DFT results

When VS (P63/mmc) at ambient pressure is measured, the volume is 14.21 Å³/atom (diffraction). Calculations on NiAs-type VS (P63/mmc) (at 5 GPa) with r2SCAN yield a volume of 13 Å³ per atom.